DFT results

SCAN run on HoRh (Pm-3m) finished: length of lattice vector a = 3.362 Å; vs experiment: a = 3.387 Å (CsCl type)
r2SCAN+rVV10 run on CaPtO3 (Cmcm) finished: cohesive energy E_coh = 5.23 eV atom⁻¹
SCAN run on Pt2Si (I4/mmm) finished: length of lattice vector a = 3.910 Å, unit-cell edge length c = 5.903 Å; vs experiment: a = 3.93, c = 5.92 Å (ZrH2 type)
r²SCAN run on Re₂P (Pnma, #62) finished: cohesive energy E_coh = 6.46 eV atom⁻¹
vdW-DF3-opt2 run on alpha-cesium lead trichloride finished: V/N = 35.8 Å³/atom; vs experiment: volume 35.22 Å³/atom (diffraction)
revPBE run on KAsSe2 (Cc) finished: length of lattice vector a = 8.115 Å, unit-cell edge length b = 11.905 Å, unit-cell edge length c = 13.079 Å, β = 106.50 °
SCAN run on tiemannite (mercuric selenide) (remark: without LO-TO splitting) finished: maximum zone-center phonon frequency (no LO-TO splitting) = 109 1/cm; vs experiment: highest zone-centre phonon 132 cm⁻¹ (far-infrared reflectivity)
HSE06+D3 run on spinel tricobalt tetrasulfide finished: V/N = 15.0 Å³/atom; vs experiment: volume 14.84 Å³/atom (diffraction)